Within r²SCAN, Co2RbSe3 (Cmcm, No. 63) is found to have an average phonon frequency ⟨ω⟩ of 140 cm^-1, a Debye temperature from the mean lattice vibrational frequency of 269 K, a maximum phonon gap of 8 cm^-1, a ZPVE of 26.1 meV per atom and a heat capacity per unit mass at constant volume and 298 K of 0.323 J g⁻¹ K⁻¹.
Pd(SeO3)2 (P21/c) was studied in r²SCAN, where its first moment of the normalized palladium partial phonon density of states equals 268 cm^-1, its first moment of the normalized selenium partial phonon density of states equals 240 cm^-1 and its first moment of the normalized oxygen partial phonon density of states equals 461 cm^-1.
Within r²SCAN, La2O5Ti (Pnma, No. 62) is found to have a first moment of the normalized lanthanum partial phonon density of states of 137 cm^-1, a first moment of the normalized titanium partial phonon density of states of 344 cm^-1 and a first moment of the normalized oxygen partial phonon density of states of 385 cm^-1.
Within r²SCAN, CoFe2 (Cmmm, No. 65) is found to have a first moment of the normalized iron partial phonon density of states of 236 cm^-1 and a first moment of the normalized cobalt partial phonon density of states of 226 cm^-1.
EuSn (Cmcm, No. 63) was studied in r²SCAN, where its first moment of the normalized europium partial phonon density of states equals 77 cm^-1 and its first moment of the normalized tin partial phonon density of states equals 101 cm^-1.
stannite-type Cu2GeSe4Zn was studied in r²SCAN, where its average phonon frequency ⟨ω⟩ equals 152 cm^-1, its Debye temperature from the mean lattice vibrational frequency equals 291 K, its maximum phonon gap equals 27 cm^-1, its ZPVE equals 28.2 meV per atom and its heat capacity per unit mass at constant volume and 298 K equals 0.326 J g⁻¹ K⁻¹. Experiment gives it a Debye temperature of 260 K (polycrystal, from elastic constants, from ultrasonic pulse-echo speeds of sound).
Within r²SCAN, AuBe5-type Ni5Zr is found to have a first moment of the normalized zirconium partial phonon density of states of 162 cm^-1 and a first moment of the normalized nickel partial phonon density of states of 197 cm^-1.
LaMg3Sb3 (R-3, No. 148) was studied in r²SCAN+rVV10, where its first moment of the normalized lanthanum partial phonon density of states equals 96 cm^-1, its first moment of the normalized magnesium partial phonon density of states equals 213 cm^-1 and its first moment of the normalized antimony partial phonon density of states equals 106 cm^-1.
Within r²SCAN+rVV10, Ba2BrHO (P3m1, No. 156) is found to have a first moment of the normalized barium partial phonon density of states of 97 cm^-1, a first moment of the normalized oxygen partial phonon density of states of 275 cm^-1, a first moment of the normalized hydrogen partial phonon density of states of 830 cm^-1 and a first moment of the normalized bromine partial phonon density of states of 88 cm^-1.
Within r²SCAN+rVV10, GaCrSe3 (Cmc21) is found to have a first moment of the normalized gallium partial phonon density of states of 180 cm^-1, a first moment of the normalized chromium partial phonon density of states of 219 cm^-1 and a first moment of the normalized selenium partial phonon density of states of 157 cm^-1.
CoCrInS3 (P21/m, No. 11) was studied in r²SCAN, where its average phonon frequency ⟨ω⟩ equals 197 cm^-1, its Debye temperature from the mean lattice vibrational frequency equals 379 K, its maximum phonon gap equals 13 cm^-1, its ZPVE equals 36.7 meV per atom and its heat capacity per unit mass at constant volume and 298 K equals 0.424 J g⁻¹ K⁻¹.
Tb2OS2 (P21/c) was studied in r²SCAN, where its first moment of the normalized terbium partial phonon density of states equals 122 cm^-1, its first moment of the normalized oxygen partial phonon density of states equals 417 cm^-1 and its first moment of the normalized sulfur partial phonon density of states equals 234 cm^-1.